Simulation summary

EV93 gives a calcium substitutional on potassium (12-fold site) in K4Ru2OCl10 (#139) (12.5% Ca) a total magnetic moment per cell of 0.998 μB and a highest spin moment of any atom of 0.265 μB.
PET-OMat-S (machine-learned potential) predicts that Cs3Au2Br (#123) has a K0 of 11 GPa.
In experiments on Ba2BiTaO6 (R-3), the band gap is 3.2 eV (film, 40 nm, optical absorption). HSE predicts that a cadmium substitutional on bismuth in rhombohedral double perovskite Ba2BiTaO6 (1 in 7) has a theoretical largest gap near EF of 3.768 eV and a theoretical energy separation between the highest filled and lowest empty states of 0.000 eV.
HSE gives a neutral tellurium vacancy defect in Cd2HgSe2Te (#8) (36-atom cell) a mean outward relaxation of the nearest neighbours around the defect of -0.221 angstrom and a max. displacement of host atoms of 1.988 angstrom.
r²SCAN predicts that La2SnGe2 (P4/mbm) has a ΔHf of -0.88 eV atom⁻¹.
HSE predicts that an aluminum substitutional on silicon in ordered Ti5Ge1.5Si1.5 (#189) (1 in 6) has an electronic density of states near the Fermi level (within about 0.4 eV) of 0.423 states/eV per atom.
MACE-MPA-0 (machine-learned potential) gives Ca substituting for Y in Ba2YTaO6 (I4/m) (1 in 4) a substitution energy E_sub of 2.69 eV.
r²SCAN gives the RhPdZnAl (110) surface (#99) (4.3 Å film) a vacuum work function of 4.71 eV.
GGA-PBEsol gives a germanium substitutional on phosphorus (next to 6 Nb) in ordered Ta0.375Nb0.625As0.375P0.625 (#1) (1 in 10) an electronic density of states near the Fermi level (within about 0.4 eV) of 0.312 states/eV per atom.
PET-OMat-S (machine-learned potential) gives Ba2AuCu (Amm2) (remark: without LO-TO splitting) an ω_max(Γ) of 107 cm⁻¹.
Experiment gives InTe (P63/mmc) a band gap of 1.8 eV (film, 2 layers, scanning tunnelling spectroscopy). HSE06+D3 gives a two-dimensional crystal of InTe (#166) (3 layers) a theoretical electronic band gap of 1.33 eV.
In the lab, NiS2 (pyrite, Pa-3) shows a density of 4.46 g/cm³. r2SCAN+rVV10 gives NiS2 (#14) a length of lattice vector a of 3.915 angstrom, a unit-cell parameter b of 5.227 angstrom, a unit-cell parameter c of 5.320 angstrom, a ρ_calc of 4.128 g/cm³, an average nearest-neighbour interatomic distance of 2.134 angstrom and a lattice parameter β (conventional cell) of 114.8 °.
r²SCAN gives an antimony substitutional on carbon in Sc4C3 (#220) (1 in 12) a length of lattice vector a of 7.412 angstrom, a doped-site bond distance d_avg, averaged over the 4 nearest neighbours of 2.650 angstrom and an atomic volume change ΔΩ/Ω0 of 8.857 %.
r²SCAN predicts that Pb substituting for Ga in Ti3Ga2O (P4132) (1 in 8) has a length of lattice vector a of 6.890 angstrom, a doped-site bond distance d_avg, averaged over the 12 nearest neighbours of 2.864 angstrom and an atomic volume change ΔΩ/Ω0 of 2.947 %.
v2-sregTM predicts that Sr2Ir2GaSi (#99) has an electronic density of states near the Fermi level (within about 0.4 eV) of 0.483 states/eV per atom.
HSE predicts that the RhCo (101) surface (#123) (10.5 Å film) (remark: doubtful: the run may have ended in a false, metastable or unconverged electronic or spin state) has a total magnetic moment per atom of 1.64 μ_B/atom.